DFT results

an optimally tuned hybrid with spin-orbit coupling predicts that AgAlSeS (Cc) has a computed band gap of 3.4 eV.
r²SCAN gives Sc32AlSb31 (Im-3m) a formation energy of -0.7 eV/atom.
the study of adsorption in HSE06 (starting from r2SCAN's structures) predicts that B1 BaO (100) has an adsorption energy of H by HSE06 of 0.34 eV.
r²SCAN gives PrZnGe (0001) (P63/mmc) a surface energy of 1.4 J/m2.
GGA-PBEsol predicts that Pd2Bi (I4/mmm) has a volume of 18 Å³/atom.
HSE06 predicts that Mg3Al2N4 (C2/c) has a computed band gap of 4.1 eV.
r²SCAN predicts that delta-LiAlO2 has a formation energy of -2.9 eV/atom. Experimentally, LiAlO2 (P41212) has a formation enthalpy of -1188 kJ/mol (298.15 K, isoperibol solution calorimetry).
G0W0 with spin-orbit coupling gives Hf15TiO32 (Im-3m) a computed band gap of 3.8 eV.
r2SCAN+rVV10 gives LiAlMo2O8 (P-1) a density of 4.01 g/cm³, an energy above competing phases of -13 meV/atom and a cohesive energy of 5.78 eV/atom. In experiments on LiAlMo2O8 (P-1), the density is 3.9 g/cm³ (single crystal).
RPBE gives Bi4As3Te (110) (Pm) a surface energy of 0.1 J/m2.
HSE06 gives Cu2ZnSiTe2S2 (C2) (carriers: holes) a hole mass in HSE06, in the lightest direction of 0.23 mₑ, a hole mass in HSE06, in the heaviest direction of 1.63 mₑ, an assured density-of-states mass of the holes in HSE06 of 0.55 mₑ, a complexity factor of the holes in HSE06 of 1.8, an assured complexity factor of the holes in HSE06 of 1.3 and a least vertical distance from the holes' band to the next, near its edge, in HSE06 of 0.21 eV.
HSE06 gives Sr2H2Te (P-3m1) a volume of 25 Å³/atom.
r²SCAN gives HfTi3N (021) (Pmn21) a surface energy of 2.2 J/m2.
r2SCAN+rVV10 predicts that Na24Er7BiBr48 (P-1) has a bulk modulus of 22 GPa.
r²SCAN predicts that ScIn28Ga3O48 (P-1) has a volume of 13 Å³/atom.
r²SCAN predicts that Pt4BeZn3 (P4/mmm) has a density of 15.20 g/cm³, an energy above competing phases of 3 meV/atom, a cohesive energy of 4.53 eV/atom and a states at Fermi level of 0.20 per eV per atom.
r2SCAN+rVV10 gives ZrV2C (Cmmm) a formation energy of -0.4 eV/atom.
G0W0 with spin-orbit coupling gives Ag2HgGeTeS3 (P1) a computed band gap of 1.5 eV.
r2SCAN+U predicts that Cu23PdO24 (P-1) has a bulk modulus of 156 GPa.
HSE06 gives La2HfSe5 (Pnma) a computed band gap of 1.4 eV.
r²SCAN predicts that DyPdSn (100) (Pnma) has a work function of 2.8 eV.
r²SCAN gives Nb2W5Mo5 (C2/m) a bulk modulus of 277 GPa.
r²SCAN predicts that CoPdGe2 (Pmc21) has a volume of 15 Å³/atom.
r²SCAN predicts that ScVO3 (Ibca) has a shear modulus of 86 GPa and a Young's modulus of 226 GPa.